{"compound": "SrHfO3", "space_group": "R3m, no. 160", "method": "PBEsol", "ε∞ (isotropic average)": 4.422, "n∞ (orientational average)": 2.103, "optical birefringence (extraordinary minus ordinary)": -0.001}
{"compound": "NbMoS3Se", "space_group": "P3m1, no. 156", "system": "at 1.5 gigapascals", "method": "PBE+D3(BJ)", "DOS near EF (about ±0.2 eV) [states/eV per atom]": 0.463}
{"compound": "MgZnO2", "space_group": "P3m1", "system": "+2% biaxial strain in the (0001) plane, other dimensions held", "method": "HSE06@PBE", "calculated smallest direct gap [eV]": 3.334, "observed": "MgZnO2 (alloy, P63mc): band gap 4.5 eV (film)"}
{"compound": "LaAlS3", "space_group": "R3m, no. 160", "system": "at 4.5 gigapascals", "method": "PBE", "unit-cell parameter a [Å]": 6.492, "c-axis lattice parameter [Å]": 8.134, "D_calc [g/cm3]": 4.397, "⟨dNN⟩ [Å]": 2.428, "average of the 6 shortest interatomic distances from the Al site [Å]": 2.316}
{"compound": "Cd4S2SeTe", "space_group": "Pmmm", "method": "r²SCAN", "atomic volume [Å³ per atom]": 23}
{"compound": "ZrGeSiN4", "space_group": "Pm, no. 6", "method": "MACE-MPA-0 (machine-learned potential)", "lowest zone-center optical phonon frequency (negative if imaginary) [cm⁻¹]": 65.08}
{"compound": "In5AlP6", "space_group": "P-4m2, no. 115", "system": "at 1.5 gigapascals", "method": "GFN1-xTB (tight binding)", "atomic volume [Å³ per atom]": 25}
{"compound": "wurtzite BeTe", "space_group": "P63mc, no. 186", "system": "+0.75% uniaxial strain parallel to [11-20]", "method": "PBE+SOC", "strain energy [meV atom⁻¹]": 0.495, "uniaxial stress (+ tensile, − compressive) [GPa]": 1.048}
{"compound": "cubic CaTiO3", "space_group": "Pm-3m, no. 221", "method": "HSE03", "calculated smallest direct gap [eV]": 3.680, "observed": "CaTiO3 (orthorhombic perovskite, Pnma): smallest direct gap 3.5 eV (Gamma-Gamma, approximate)"}
{"compound": "AlCu2InO4", "space_group": "P-3m1, no. 164", "system": "ε_biax = -2.4% in the (0001) plane", "method": "PBE+D3(BJ)", "atomic volume [Å³ per atom]": 12}
{"compound": "HgBr2", "space_group": "P42/nmc, no. 137", "method": "LDA", "remark": "without LO-TO splitting", "ω_max(Γ) [cm⁻¹]": 169}
{"compound": "Al2SeS", "system": "sheet, +2% biaxial strain in its plane", "method": "r²SCAN", "calculated band gap [eV]": 2.2}
{"compound": "SnS2", "space_group": "P42/mnm", "method": "PBE", "remark": "without LO-TO splitting", "ω_max(Γ) [cm⁻¹]": 337, "observed": "SnS2 (P-3m1): highest zone-centre phonon 339 cm⁻¹ (single crystal, room-temperature far-infrared reflectivity)"}
{"compound": "M′-NdTaO4", "system": "ε_biax = +1% in the (010) plane", "method": "PET-OMat-S (machine-learned potential)", "strain energy [meV atom⁻¹]": 2.455, "average in-plane stress (σxx + σyy)/2 (tensile > 0) [GPa]": 2.863}
{"compound": "NaMnVF6", "space_group": "P42nm, no. 102", "method": "PBEsol", "DOS near EF (about ±0.4 eV) [states/eV per atom]": 0.458, "spin polarisation near the Fermi level [%]": 100, "maximum local spin moment [Bohr magnetons]": 4.416}
{"compound": "GaP", "system": "2D sheet, fixed GaAs cell", "method": "PET-OMAD-S (machine-learned potential)", "remark": "without LO-TO splitting", "ω_max(Γ) [cm⁻¹]": 357}
{"compound": "V6Mn16Rh7", "space_group": "Fm-3m, no. 225", "method": "PBE", "formation energy from the elements [eV per atom]": 0.1}
{"compound": "Ba3ZrRu2O9", "space_group": "P-3m1", "method": "r²SCAN", "formation energy from the elements [eV per atom]": -2.6}
{"compound": "Sc2H3P3O9", "space_group": "P63/m, no. 176", "system": "(0001)-plane biaxial strain: +3.6%, cell clamped out of plane", "method": "PBE", "lowest zone-center optical phonon frequency (negative if imaginary) [cm⁻¹]": 81.89}
{"compound": "Cd2SeS", "space_group": "Pmn21", "system": "+1.5% biaxial strain in the (001) plane, other dimensions held", "method": "PBE", "remark": "without LO-TO splitting", "ω_max(Γ) [cm⁻¹]": 250}
{"compound": "Co2MoAl", "space_group": "Fm-3m, no. 225", "method": "PBEsol", "D_calc [g/cm3]": 8.131, "⟨dNN⟩ [Å]": 2.518, "unit-cell parameter a [Å]": 5.816, "average of the 8 shortest interatomic distances from the Mo site [Å]": 2.518}
{"compound": "rock-salt TiC", "space_group": "Fm-3m", "system": "-1% uniaxial strain along [001]", "method": "MACE-MPA-0 (machine-learned potential)", "lowest zone-center optical phonon frequency (negative if imaginary) [cm⁻¹]": 459.3}
{"compound": "In7GaN8", "space_group": "P3m1, no. 156", "method": "LAK", "hole conductivity effective mass (directional harmonic mean) [mₑ]": 0.201}
{"compound": "Fe3Co2Ni", "space_group": "P4/mmm", "method": "PBEsol", "net magnetization [μB per atom]": 2.0}
{"compound": "In2O3", "space_group": "Pbcn, no. 60", "system": "ε_biax = +1.5% in the (001) plane", "method": "LDA", "effective mass of electrons [mₑ]": 0.12, "observed": "unstrained In2O3 (Ia-3): electron mass 0.3 m_e (density-of-states)"}
{"compound": "InAl2AsSb2", "space_group": "Cm", "method": "GW (G0W0 from LDA)", "calculated band gap [eV]": 1.0}
{"compound": "TaV2WO8", "space_group": "Cmm2, no. 35", "system": "fixed TaNb2WO8 cell", "method": "PBEsol", "net magnetization [μB per atom]": 0.3}
{"compound": "FeMnB", "space_group": "Fmmm, no. 69", "method": "MACE-MPA-0 (machine-learned potential)", "atomic volume [Å³ per atom]": 9}
{"compound": "Sr3ZrTi2O9", "space_group": "P-3m1", "system": "-1.5% biaxial strain in the (11-20) plane", "method": "PBEsol", "atomic volume [Å³ per atom]": 12}
{"compound": "IrCoGeSi", "space_group": "P21", "system": "+1.5% biaxial strain in the (001) plane", "method": "PBE", "strain energy [meV atom⁻¹]": 4.155, "average in-plane stress (σxx + σyy)/2 (tensile > 0) [GPa]": 3.407}
{"compound": "CrMnSe2", "space_group": "Imm2, no. 44", "method": "r²SCAN", "remark": "doubtful: it includes the strain energy of another functional's geometry", "formation energy from the elements [eV per atom]": -0.7}
{"compound": "4H-SiC", "system": "+1% uniaxial strain parallel to [0001]", "method": "EDIP (force field)", "atomic volume [Å³ per atom]": 10, "observed": "unstrained SiC (24-layer polytype, R3m): volume 10.37 Å³/atom (diffraction)"}